Simulation summary

| crystal | symmetry | case | theory | remark | result | experiment |
|---|---|---|---|---|---|---|
| V3Ag2 | I4/mmm | - | GGA-PBEsol | - | average volume per atom 14.5 A^3/atom | - |
| MnNiN2 | I-42d | Cu substituting for Ni, 1 in 8 | TM | - | density of states N(E) averaged over approximately E_F ± 0.4 eV 0.699 states/eV per atom | - |
| YMnGe | Pnma | neutral Y vacancy, 24-atom supercell | r²SCAN | - | density of states N(E) averaged over approximately E_F ± 0.4 eV 0.539 states/eV per atom; electron spin polarization in an energy window around E_F 4.72 %; total spin moment m_s of the cell 1.141 Bohr magnetons; maximum site-projected spin moment 4.059 Bohr magnetons | - |
| TaWN | P4/nmm | - | r²SCAN | - | bulk modulus B 338 GPa | - |
| BaNbAs | P4/nmm | neutral O interstitial, 24-atom cell | MS-PBEl | - | density of states N(E) averaged over approximately E_F ± 0.4 eV 0.401 states/eV per atom | - |
| InN | P4_2/mnm | - | GGA-PBEsol | - | average volume per atom 16.2 A^3/atom | InN (P63mc): volume = 15.39 Å³/atom (diffraction) |
| HgZn4Te5 | I-4m2 | (100) surface, 8.7 Å film | r²SCAN | - | surface energy per unit area 0.27 J/m^2 | - |
| post-titanite CaGe2O5 | - | Ga-for-Ge substitution (5-fold site), 1 out of 8 | HSE | - | total spin moment m_s of the cell 1 Bohr magnetons; maximum site-projected spin moment 0.460 Bohr magnetons | - |
| Cd3ZnS4 | P3m1 | As substituting for S (site 5 of 8), 1 in 24 | r²SCAN | - | a-axis lattice constant 4.081 Å; c-axis lattice parameter 26.71 Å; average bond length at the dopant site (4 nearest neighbors) 2.495 Å; relative change in volume per atom 0.720 % | - |
| InAl7N8 | Pm | neutral N vacancy (site 3 of 8), 32-atom cell | GGA-PBEsol | doubtful | total spin moment m_s of the cell 0.441 Bohr magnetons; maximum site-projected spin moment 0.021 Bohr magnetons | - |
| Ru2Pt2NiAl5(110) surface | P4/mmm | film thickness 8.6 Å | HSE | - | workfunction 4.93 eV | - |
| TiPt4Se8Te2 | P3m1 | neutral Pt vacancy (site 1 of 4), 45-atom supercell | rVV10 | - | density of states N(E) averaged over approximately E_F ± 0.4 eV 0.462 states/eV per atom; total spin moment m_s of the cell 0.000 Bohr magnetons; maximum site-projected spin moment 0.000 Bohr magnetons | - |
| Mg4LaZn8 | C2/m | neutral antisite Zn on the Mg sublattice (site 1 of 2), 26-atom supercell | HSE | - | density of states N(E) averaged over approximately E_F ± 0.4 eV 0.239 states/eV per atom | - |
| Pd7InSb2(100) surface | I4/mmm | film thickness 8.0 Å | optB88-vdW | - | workfunction 4.58 eV | - |
| Rb5Co2O4 | P-1 | Fe substituting for Co (3-fold site), 1 in 8 | r²SCAN | - | substitution energy E_sub -0.49 eV | - |
| CaCdOS | Pmm2 | - | GGA-PBEsol | - | formation energy -1.67 eV/atom | - |